Computed values

When Sc2AlGaN4 (C2/m) (+1.2% biaxial strain in the (001) plane) is calculated with PBEsol, the total (electronic + ionic) dielectric constant is 41.
When monoclinic Sr2CAs2BrI (Cm) is calculated with r²SCAN, the total (electronic + ionic) dielectric constant is 11.
When monoclinic Mg2ZnCdSe4 (Cm) is calculated with PBEsol, the total (electronic + ionic) dielectric constant is 9.
We ran PBEsol on rhombohedral AlGaN2 (R3m) ((0001) in-plane biaxial strain of +1.6%) and found that its total (electronic + ionic) dielectric constant is 10.
We ran r²SCAN on trigonal Th2NAsO (P3m1) ((0001) in-plane biaxial strain of +1.5%) and found that its total (electronic + ionic) dielectric constant is 26.
When monoclinic Pb2O3 (dilead trioxide) (P21/c) is calculated with PBEsol (remark: doubtful), the total (electronic + ionic) dielectric constant is 30. Experimentally, it has a static permittivity of 15 (powder, 300 K, dielectric measurement).
We ran PBEsol on monoclinic Na2Pb2S3 (C2/m) (+1.5% [001] uniaxial strain, lateral dimensions fixed) and found that its total (electronic + ionic) dielectric constant is 39.
When tetragonal KNaMg2As2 (P4mm) is calculated with LDA (remark: doubtful), the total (electronic + ionic) dielectric constant is 15.
We ran r²SCAN on trigonal NaLiSrSe2 (P3m1) and found that its total (electronic + ionic) dielectric constant is 10.
When tetragonal Ca2SrTi2O7 (I4/mmm) is calculated with r²SCAN, the total (electronic + ionic) dielectric constant is 268.
When GaAl4Sb5 (I-4m2) is calculated with PBEsol (remark: doubtful), the total (electronic + ionic) dielectric constant is 14.
When orthorhombic CdB2O4 (cadmium metaborate) (Cccm) (under uniaxial strain of -1.6% in the [100] direction) is calculated with PBEsol, the total (electronic + ionic) dielectric constant is 11.
When monoclinic Li2CdSnSe2Te2 (C2) is calculated with r²SCAN, the total (electronic + ionic) dielectric constant is 9.
We ran PBEsol on orthorhombic MgCdHgTe3 (Imm2) (remark: doubtful) and found that its total (electronic + ionic) dielectric constant is 13.
We ran PBEsol on tetragonal Cs2SeCl4Br2 (I4/mmm) ((001) in-plane biaxial strain of -1.5%) and found that its total (electronic + ionic) dielectric constant is 8.
When BeCd2O3 (Imm2) (on the lattice of BeMg2O3) is calculated with PBEsol (remark: doubtful), the total (electronic + ionic) dielectric constant is 9.
When CaH4O2BrCl (Cm) is calculated with PBEsol, the total (electronic + ionic) dielectric constant is 5.
When trigonal YHgO6I (P312) (in the unit cell of AcHgO6I) is calculated with PBEsol (remark: doubtful), the total (electronic + ionic) dielectric constant is 78.
When cubic MgTe (magnesium telluride) (F-43m) is calculated with LDA, the total (electronic + ionic) dielectric constant is 8. Experimentally, MgTe (β, wurtzite, P63mc) has a static permittivity of 6.1.
We ran PBEsol on trigonal InGaAlP3 (P3m1) (remark: doubtful) and found that its total (electronic + ionic) dielectric constant is 12.
We ran r²SCAN on hexagonal Ra2SrBr6 (P-62m) (in the unit cell of Ba2SrBr6) and found that its total (electronic + ionic) dielectric constant is 9.
When tetragonal Mg2HgZnS4 (I-42m) is calculated with r²SCAN, the total (electronic + ionic) dielectric constant is 9.
When trigonal NaBaLaBr6 (P3) is calculated with r²SCAN, the total (electronic + ionic) dielectric constant is 10.
When orthorhombic Ba4SbCl5 (Immm) is calculated with r²SCAN, the total (electronic + ionic) dielectric constant is 9.